Q: What does DFT (PBEsol) give for vacancy-ordered double perovskite Cs2TeCl6 (space group Fm-3m) (remark: without LO-TO splitting)?
A: The highest zone-center phonon frequency is 278 cm⁻¹.
Experiment gives Cs2TeCl6 (Fm-3m) a highest zone-centre phonon of 286 cm⁻¹ (powder, Raman).

Task: estimate the DFT (PBEsol) result for Cs2MoF5 (space group P4/mmm) (remark: not the ground state; without LO-TO splitting).
Answer: highest zone-center phonon frequency 501 cm⁻¹

Q: What does DFT (PBEsol) give for In4GaAsSb4 (space group Imm2) (-2.4% biaxial strain in the (001) plane) (remark: without LO-TO splitting)?
A: The highest zone-center phonon frequency is 213 cm⁻¹.

Task: estimate the r2SCAN meta-GGA result for Sc2SbAsO6 (space group R3m, #160) (+0.8% biaxial strain in the (10-10) plane) (remark: without LO-TO splitting).
Answer: highest zone-center phonon frequency 757 cm⁻¹

Task: estimate the PET-OMat-S (machine-learned potential) result for Ag2ZnSnTe4 (space group I-4) (+1.5% biaxial strain in the (001) plane) (remark: without LO-TO splitting).
Answer: highest zone-center phonon frequency 165 cm⁻¹

Q: What does DFT (PBEsol) give for bismuth orthoniobate (space group I4_1/amd, #141) (remark: without LO-TO splitting)?
A: The highest zone-center phonon frequency is 866 cm⁻¹.
When BiNbO4 (Pnna) is measured, the highest zone-centre phonon is 894 cm⁻¹ (powder, Raman scattering at room temperature).

Q: What does PET-OMat-S+D3(BJ) (machine-learned potential) give for Bi4Sb2S3 (space group P-3m1, #164) (+1.5% biaxial strain in the (0001) plane) (remark: without LO-TO splitting)?
A: The highest zone-center phonon frequency is 204 cm⁻¹.

Task: estimate the r2SCAN meta-GGA result for Al2BAs3 (space group I-4m2, #119) (on the lattice of Al2BP3) (remark: without LO-TO splitting).
Answer: highest zone-center phonon frequency 657 cm⁻¹

Task: estimate the DFT (PBEsol) result for RuLaBa2O6 (space group R-3, #148) (+1.5% biaxial strain in the (0001) plane, other dimensions held) (remark: not the ground state; without LO-TO splitting).
Answer: highest zone-center phonon frequency 700 cm⁻¹

Task: estimate the DFT (PBEsol) result for SnRaLiNaSe4 (space group I-4, #82) (remark: without LO-TO splitting).
Answer: highest zone-center phonon frequency 337 cm⁻¹

Q: What does r2SCAN meta-GGA give for Ga4CdAs4S (space group R3m, #160) (remark: without LO-TO splitting)?
A: The highest zone-center phonon frequency is 351 cm⁻¹.

Task: estimate the HSE06 hybrid DFT result for alpha-diplatinum silicide (-1% uniaxial strain along [001]) (remark: without LO-TO splitting).
Answer: highest zone-center phonon frequency 336 cm⁻¹

Q: What does r2SCAN meta-GGA give for CuPt-ordered In0.5Al0.5P (remark: without LO-TO splitting)?
A: The highest zone-center phonon frequency is 424 cm⁻¹.

Q: What does PET-OMAD-S (machine-learned potential) give for MoLuO4Br (space group P-1, #2) (+0.8% uniaxial strain along [001]) (remark: without LO-TO splitting)?
A: The highest zone-center phonon frequency is 913 cm⁻¹.

Q: What does r2SCAN+D3(BJ)-ATM give for SrGeSeO6 (space group P312, #149) (remark: without LO-TO splitting)?
A: The highest zone-center phonon frequency is 742 cm⁻¹.

Q: What does GFN1-xTB (tight binding) give for ordered InAs0.8Sb0.2 (space group I-4, #82) (+2.4% shear strain between [001] and [110]) (remark: without LO-TO splitting)?
A: The highest zone-center phonon frequency is 227 cm⁻¹.

Q: What does HSE06+D3(BJ) give for Sr2GeI6 (space group R-3m, #166) (remark: without LO-TO splitting)?
A: The highest zone-center phonon frequency is 178 cm⁻¹.

Q: What does DFT (PBEsol) give for Zn4CuAg (space group P4/mmm, #123) (remark: without LO-TO splitting)?
A: The highest zone-center phonon frequency is 222 cm⁻¹.

Q: What does SevenNet-0 (machine-learned potential) give for Ag3Pd2Mg3 (space group P-62m, #189) (remark: without LO-TO splitting)?
A: The highest zone-center phonon frequency is 262 cm⁻¹.

Q: What does HSE06 hybrid DFT give for Pt2Co3Fe (space group P2/m, #10) (remark: doubtful; without LO-TO splitting)?
A: The highest zone-center phonon frequency is 277 cm⁻¹.

Task: estimate the vdW-DF-cx result for bismuth selenide iodide (space group P6_3mc, #186) (remark: without LO-TO splitting).
Answer: highest zone-center phonon frequency 180 cm⁻¹
Experiment gives BiSeI (Pnma) a highest zone-centre phonon of 181 cm⁻¹ (film, Raman).

Task: estimate the r2SCAN meta-GGA result for PbSc2SnO6 (space group R3) (remark: without LO-TO splitting).
Answer: highest zone-center phonon frequency 666 cm⁻¹

Task: estimate the PET-OMat-S (machine-learned potential) result for Al8N5P3 (space group P3m1) (remark: without LO-TO splitting).
Answer: highest zone-center phonon frequency 774 cm⁻¹

Q: What does DFT (PBEsol) give for RhGaLi2O4 (space group P2/m, #10) (on the lattice of Li2InRhO4) (remark: without LO-TO splitting)?
A: The highest zone-center phonon frequency is 508 cm⁻¹.

Task: estimate the HSE06 hybrid DFT result for GaPtSc (space group P6_3/mmc, #194) (on the lattice of TiPtGa) (remark: without LO-TO splitting).
Answer: highest zone-center phonon frequency 340 cm⁻¹

Q: What does MACE-MPA-0 (machine-learned potential) give for cobalt monoboride (space group Pnma, #62) (+1.6% biaxial strain in the (001) plane) (remark: without LO-TO splitting)?
A: The highest zone-center phonon frequency is 634 cm⁻¹.

Q: What does DFT (PBEsol) give for Cu3ScMg2 (space group P4/mmm, #123) (remark: without LO-TO splitting)?
A: The highest zone-center phonon frequency is 268 cm⁻¹.

Task: estimate the HSE06 hybrid DFT result for PtRu2Nb (space group P4/mmm, #123) (+3.38% shear strain between [100] and [001]) (remark: without LO-TO splitting).
Answer: highest zone-center phonon frequency 238 cm⁻¹

Task: estimate the PET-OMat-S (machine-learned potential) result for Mn5Al (space group P4/mmm) (remark: without LO-TO splitting).
Answer: highest zone-center phonon frequency 349 cm⁻¹

Q: What does DFT (PBEsol) give for In2Te (space group C2/m, #12) (-4.5% biaxial strain in the (001) plane, other dimensions held) (remark: without LO-TO splitting)?
A: The highest zone-center phonon frequency is 149 cm⁻¹.

Q: What does HSE06 hybrid DFT give for Lu2SiS (space group R-3m, #166) (remark: without LO-TO splitting)?
A: The highest zone-center phonon frequency is 341 cm⁻¹.

Q: What does MACE-MPA-0 (machine-learned potential) give for IrAlS (space group Pmn21) (remark: without LO-TO splitting)?
A: The highest zone-center phonon frequency is 328 cm⁻¹.